DFT results

Calculations on CrSe [P63/mmc] with PBEsol yield a density of states N(E) averaged over approximately EF ± 0.2 eV of 0.878 states/eV per atom, a mean Fermi velocity ⟨vF⟩ of 2.881 10⁵ m/s and a largest on-site spin moment of 2.619 μ_B. In the lab, it shows an ordered moment of 2.9 μB (powder, for Cr, in the basal plane, neutron diffraction).

With PBEsol, we obtain for Pt2AgCu5 [Cmmm] (+0.75% equibiaxial strain in (010)) a lattice parameter a of 7.285 Å, a unit-cell parameter b of 7.506 Å, a unit-cell parameter c of 3.817 Å, a density of 12.98 g/cm3, an average nearest-neighbour interatomic distance of 2.585 Å and a min. Ag–1NN distance of 2.615 Å.

With r2SCAN, we obtain for InAlAsSb [R3m] (remark: doubtful: it includes the strain energy of another functional's geometry) a heat of formation of -0.29 eV per atom.

With SevenNet-0 (machine-learned potential), we obtain for Pb4SSeTe2 [C2/m] a volume per atom of 32.0 Å^3/atom.

With PBE+D3(BJ), we obtain for NbRe3S6Se2 [P3m1] a volume per atom of 17.8 Å^3/atom.

Calculations on karrooite (MgTi2O5) [Cmcm] (strained +4.5% in shear between [010] and [001]) with PBEsol yield an E_strained − E_unstrained of 5.679 meV per atom and a σ_shear of 3.567 GPa.

Calculations on Hf2ZrGeO8 [C222] with r2SCAN yield a density of 6.863 g/cm3, an average nearest-neighbour interatomic distance of 1.974 Å, a lattice parameter a of 5.521 Å, a unit-cell parameter b of 10.27 Å, a unit-cell parameter c of 5.538 Å and an average distance from the Ge site to its 6 nearest neighbors of 1.928 Å.

Calculations on MgZnO2 [P-4m2] (strained +4.5% in shear between [100] and [001]) with HSE06@PBE yield a computed band gap of 3.53 eV. When Mg0.5Zn0.5O (alloy) is measured, the band gap is 4.5 eV (film).